Simulation summary

Measurements on unstrained BaZrO3 (cubic perovskite, Pm-3m) find a highest zone-centre phonon of 520 cm⁻¹ (ceramic, IR spectroscopy).
Task: estimate the r²SCAN+D3(BJ)-ATM result for BaZrO3 [I4/mcm] (+1.5% shear strain between [110] and [001]) (remark: without LO-TO splitting).
Answer: highest Γ-point phonon frequency 805 cm-1

Q: What does PET-MAD-S 1.6 (machine-learned potential) give for SnPb₅Te₆ [C2/m] (+1.5% biaxial strain in the (100) plane) (remark: without LO-TO splitting)?
A: The highest Γ-point phonon frequency is 105 cm-1.

Q: What does HISS give for AlScYMg [F4̄3m] (remark: without LO-TO splitting)?
A: The highest Γ-point phonon frequency is 267 cm-1.

Task: estimate the HSE06+D3 result for PtZr₂S₆ [P3̄m1] (remark: without LO-TO splitting).
Answer: highest Γ-point phonon frequency 374 cm-1